orthorhombic AlCa3As3 in Pnma, #62 by r2SCANh -> calculated least direct gap 1.52 eV, calculated band gap with spin-orbit coupling 1.44 eV, density 3.60 g/cm³, energy above competing phases -32 meV/atom
orthorhombic CuNd2KS4 in Cmcm, #63 by hybrid DFT (HSE06) -> formation energy -1.84 eV per atom
tetragonal Pt4Mn in I4/m, #87 by DFT (r2SCAN) -> formation energy -0.35 eV per atom
monoclinic Ta2ZrSe6 in C2/m, #12 by r2SCAN+D4 -> bulk modulus 36 GPa
hexagonal W8Sn5O22 in P6_3/m, #176, Mo_W defect by the study of a defect (r2SCAN, against HSE06's band edges, with one trapped carrier's self-interaction removed) -> defect's formation energy in mid-gap, under the growth that favours it 0.03 eV
trigonal SrGeTeO6 in P312, #149 by DFT (r2SCAN) -> volume 13.5 Å³ per atom [lab value: volume = 13.34 Å³/atom (diffraction)]
tetragonal FeMn2GeN in P4/mmm, #123 by DFT (r2SCAN) -> bulk modulus 117 GPa
orthorhombic SnNb3H in Ama2, #40, (001) slab by DFT (r2SCAN) -> surface energy 2.09 J/m²
tetragonal MgAg2SiTe4 in I-4, #82 by hybrid DFT (HSE06) -> calculated band gap 1.77 eV
orthorhombic AlSiCN in Pmn2_1, #31 by HSE06+D3 -> net magnetic moment 0.00 μB per atom
rhombohedral TeS2 in R-3m, #166 by optB86b-vdW -> volume 24.9 Å³ per atom
SrPd2Al in Pnma, (110) surface by DFT (r2SCAN) -> surface energy 0.90 J/m²
tetragonal TaZr2N3 in I4/mmm, #139 by DFT (r2SCAN) -> volume 11.5 Å³ per atom
hexagonal Sc4SbS3 in P6_3/mmc, #194, (10-16) slab by r2SCAN+rVV10 -> surface energy 1.12 J/m²
orthorhombic InS in Pnnm, #58 by hybrid DFT (HSE06) -> calculated band gap 2.20 eV [lab value: band gap = 1.9 eV (single crystal, 300 K, optical measurements)]
hexagonal Al3TcY2 in P6_3/mmc, #194 by DFT (r2SCAN) -> volume 19.5 Å³ per atom
trigonal PtMnAsO6 in P-31c, #163 by r2SCAN+rVV10 -> density 7.70 g/cm³, energy above competing phases 51 meV/atom, cohesive energy 4.62 eV/atom
orthorhombic ScGe2 in Cmcm, #63, compare: mixture by DFT (LDA) -> volume in LDA 17.24 Å³ per atom, formation energy in LDA -0.680 eV per atom
La4AuBr5 in C2/m by r2SCAN+rVV10 -> volume 33.4 Å³ per atom
cubic VAcO3 in Pm-3m, #221 by DFT (r2SCAN) -> bulk modulus 193 GPa
monoclinic MnZr15Si16 in C2, #5, dilute-limit Mn incorporation by DFT (r2SCAN) (remark: with the Mn on Si) -> heat of solution of the dopant at saturation 0.92 eV
rhombohedral Ti12Zr4Ba15GeO48 in R3m, #160, no spin by hybrid DFT (HSE06) -> calculated band gap 3.74 eV
beta-Ga2O3 in C2/m, #12 by the study of doping limits (r2SCAN, against HSE06's band edges) -> n-type doping limit below the conduction-band bottom -0.83 eV
rhombohedral ScAsO3 in R3m, #160 by DFT (r2SCAN) -> formation energy -2.52 eV per atom